When GeO2 (P42/mnm) is measured, the electronic permittivity is 4.4 (along c). We ran PBEsol on tetragonal germania (I41/amd, #141) and found that its lowest zone-center optical phonon frequency (negative if imaginary) is 191.4 cm-1 and its mean electronic dielectric constant ε_∞ is 4.037.
We ran SevenNet-0 (machine-learned potential) on orthorhombic TlAlZr2O6 (Amm2, #38) and found that its lowest zone-center optical phonon frequency (negative if imaginary) is 37.20 cm-1.
We ran PBEsol on TiTe2 (Fd-3m) (on the lattice of SnTe2) and found that its lowest zone-center optical phonon frequency (negative if imaginary) is 61.93 cm-1.
When a sheet of Al2SeS is calculated with PBE, the lowest zone-center optical phonon frequency (negative if imaginary) is 71.81 cm-1.
We ran PET-OMAD-S (machine-learned potential) on Hg2Cd2S3Se (P3m1) and found that its lowest zone-center optical phonon frequency (negative if imaginary) is 21.29 cm-1.
When rhombohedral LaTlSSe (R3m, #160) is calculated with MACE-MPA-0 (machine-learned potential), the lowest zone-center optical phonon frequency (negative if imaginary) is 37.12 cm-1.
When SnGeSi6 (P-42m) is calculated with PET-OMat-S (machine-learned potential), the lowest zone-center optical phonon frequency (negative if imaginary) is 81.40 cm-1.
We ran PBE on L10 MnGa (P4/mmm) (at 3 GPa) and found that its lowest zone-center optical phonon frequency (negative if imaginary) is 190.9 cm-1.